Calculated properties

* cubic BiAlO$_{3}$, P = 6 GPa: HSE06@PBE theoretical energy gap 3.06 eV
* Ga4SbAs3 in P-43m: DFT (LDA) average volume per atom 23.6 Å^3/atom
* CuPt-ordered In2AsSb in R3m, +1.5% biaxial strain in the (10-10) plane: CHGNet 0.3.0 (machine-learned potential) strain energy per atom 0.074 meV atom⁻¹, mean in-plane stress (negative in compression) 0.057 GPa
* As1 Nb1 O4 in No. 33, uniaxial [001] strain of +1.6%: HSE06@PBE theoretical minimum direct band gap 4.532 eV
* La1 Ta1 Te1 in No. 129: PW91 theoretical energy gap 0.00 eV
* Mo1 Si4 W1 in No. 3, (010) biaxial strain, ε = -1.6%: DFT-PBEsol average volume per atom 13.0 Å^3/atom
* LaTaO4 in Cmc21, +1.5% biaxial strain in the (001) plane, other dimensions held: DFT (LDA) CBM effective mass 1.22 m0
* N3 Sc2 Y1 in No. 139, same cell size and shape as Sc$_{2}$InN$_{3}$: DFT (LDA) electronic density of states near the Fermi level (within about 0.2 eV) 0.034 states/eV per atom
* Ga2In2PSb3 in R3m: MACE-MPA-0 (machine-learned potential) formation energy -0.10 eV/atom
* Au1 H1 O2 in No. 31, same cell size and shape as HInO$_{2}$: LAK theoretical energy gap 0.23 eV
* Br1 K1 La1 N1 in No. 160, (11$\bar{2}$0) biaxial strain, ε = +0.8%: AM05 theoretical minimum direct band gap 2.676 eV
* zinc-blende InP in F-43m: DFT-r2SCAN average volume per atom 25.7 Å^3/atom; vs measured: volume = 25.03 Å³/atom (diffraction)
* Al2 Ba1 Hf1 O6 in No. 44: DFT-PBE direction-averaged hole mass m$_{h}$ (harmonic mean) 1.185 m0
* Ge1 Sn1 in No. 44, (010) biaxial strain, ε = -1%: DFT-r2SCAN theoretical energy gap 0.00 eV
* Mo1 Ta1 W6 in No. 166: optB88-vdW (remark: doubtful: it includes the strain energy of another functional's geometry) formation energy -0.05 eV/atom
* WMoSi2C4 in P3m1, P3m1 order with 10% unlike pairs: DFT-PBEsol formation energy 0.22 eV/atom
* maricite NaMnPO$_{4}$, (100) biaxial strain, ε = -1.5%: DFT-r2SCAN (remark: not the ground state) CBM effective mass 0.46 m0
* Nb1 O4 Ti1 in No. 119: DFT (LDA) (remark: doubtful: the smearing may have much effect on the result) electronic density of states near the Fermi level (within about 0.2 eV) 0.747 states/eV per atom, DOS spin polarization near E$_{F}$ 16.35 %, maximum atom-resolved spin moment 0.108 Bohr magnetons
* PbIn2ZrO6 in R32: DFT-r2SCAN crystallographic density D$_{x}$ 7.629 g/cm^3, average nearest-neighbor distance 2.090 Å, lattice parameter a 5.794 Å, c-axis length 14.02 Å, In-site bond length averaged over the 6 nearest neighbours 2.166 Å
* Br1 Cl1 O2 Sb2, 2D sheet, uniaxial strain of +1.2% in the sheet plane, transverse to the shortest primitive vector: DFT-PBEsol IP 6.68 eV
* Hf1 N3 Nb2 in No. 139, (110) biaxial strain, ε = +1.5%: DFT-r2SCAN average volume per atom 11.4 Å^3/atom
* Al2 La1 O6 Y1 in No. 123, +1.5% [110]/[001] shear strain: DFT-r2SCAN theoretical energy gap 3.66 eV
* Mg2 S4 Se1 Zn3 in No. 160, (0001) biaxial strain, ε = +4.5%: DFT-PBEsol CBM effective mass 0.17 m0
* GeSi4C5 in I-4: DFT-PBEsol (remark: without LO-TO splitting) highest optical phonon frequency at Γ 843 1/cm